Calculated properties

| crystal | symmetry | system | theory | remark | result | experiment |
|---|---|---|---|---|---|---|
| trigonal CrTi<sub>4</sub>NbN<sub>6</sub> | P-3m1 | +1% uniaxial strain parallel to [0001] | DFT-PBEsol | - | lattice constant a 2.979 Å; lattice constant c 14.66 Å; density 6.195 g/cm³; mean distance to the nearest neighbour 2.096 Å; shortest distance from Cr to its first shell of neighbours 2.052 Å; longest distance from Cr to its first shell of neighbours 2.052 Å | - |
| W4SeS7 | R3m | -0.5% biaxial strain in the (0001) plane | PBE+D3(BJ) | - | static dielectric constant 12.0 | - |
| monoclinic In<sub>2</sub>Ga<sub>3</sub>AlN<sub>6</sub> | Cm | biaxial ε<sub>∥</sub> = +1.5%, (100) plane | DFT-PBEsol | - | electron effective mass 0.10 electron masses | - |
| hexagonal LiBeSb | P6<sub>3</sub>/mmc | - | DFT-PBE | - | elastic constant C13 8.07 GPa; elastic constant C33 34.19 GPa; elastic constant C44 10.72 GPa; Poisson's ratio (Hill average) 0.230; longitudinal speed of sound in a polycrystal 4.301 km/s; transverse speed of sound in a polycrystal 2.546 km/s | - |
| monoclinic YGaAl<sub>4</sub>N<sub>6</sub> | Cm | biaxial ε<sub>∥</sub> = -0.5%, (001) plane | DFT-PBE | - | electron effective mass 0.29 electron masses | - |
| Ru₂Pt₂GeSi₃ | Pm | - | SevenNet-0 (machine-learned potential) | - | volume 14.8 Å³ per atom | - |
| trigonal ordered Ga<sub>0.5</sub>Al<sub>0.5</sub>P<sub>0.5</sub>Sb<sub>0.5</sub> | P3m1 | +2.25% shear deformation between [1-100] and [0001] | MACE-MPA-0 (machine-learned potential) | - | energy relative to the unstrained cell 1.195 meV/atom; shear stress 0.665 GPa | - |
| Fe2H3P3O9 | P63/m | - | r2SCAN+rVV10 | not the ground state | volume 11.7 Å³ per atom | volume 12.07 Å³/atom (293 K, diffraction) |